DFT results

When HfSSe (C2/m) (at 6 GPa) is calculated with r2SCAN+rVV10, the min. optical phonon freq. at Γ (imag. as negative) is 61.97 1/cm.
When Ni (Fm-3m) is calculated with LAK, the electronic density of states at the Fermi level N(EF) is 1.126 states/eV per atom, the mean Fermi speed is 3.791 10⁵ m/s, the spin polarisation near the Fermi level is -77.34 % and the largest atomic spin magnetic moment is 0.847 μB. Experiment gives Ni (Fm-3m) an ordered moment of 0.6 μB (for Ni, reduced to saturation at 0 K).
When L1₂-ordered Pt₃Ag (uniaxially strained by -1.5% along [001]) is calculated with PET-OMat-S (machine-learned potential), the atomic volume is 15.9 A^3/atom. When unstrained Pt3Ag (Pm-3m) is measured, the volume is 14.83 Å³/atom (diffraction).
When NiCo₂Fe₃ (P4/mmm) is calculated with DFT (LDA), the net magnetic moment μ is 2.03 μ_B/atom.
When Ni₂PtFe (Pmm2) (-4.5% biaxial (001) strain at constant perpendicular cell length) is calculated with DFT-PBE, the mean nearest-neighbour (NN) spacing is 2.458 Å, the minimum distance from Fe to its nearest neighbors is 2.423 Å and the maximum first-shell Fe–neighbour separation r_max is 2.670 Å.
When Pb₂TeS (P4/mmm) is calculated with DFT (LDA), the min. optical phonon freq. at Γ (imag. as negative) is -76.15 1/cm.
We ran DFT-PBE on alpha-lithium aluminum oxide (uniaxially strained by -1% along [0001]) and found that its theoretical lowest direct band-gap energy E_dir is 6.351 eV.
We ran DFT-PBEsol on Ni₃PdGe₄ (Pm) and found that its lattice parameter along the a axis is 5.425 Å, its unit-cell parameter b is 3.470 Å, its c is 5.875 Å, its mass density is 8.605 g/cm^3, its mean nearest-neighbour (NN) spacing is 2.363 Å and its ∠(a, c) of the conventional cell is 90.22 °.